As measured, unstrained VO2 (C2/m) has a volume of 11.42 Å³/atom (diffraction). Within PBE, VO2(B) (C2/m) (-0.8% biaxial strain in the (001) plane) is found to have a V/N of 11.3 Å^3/atom.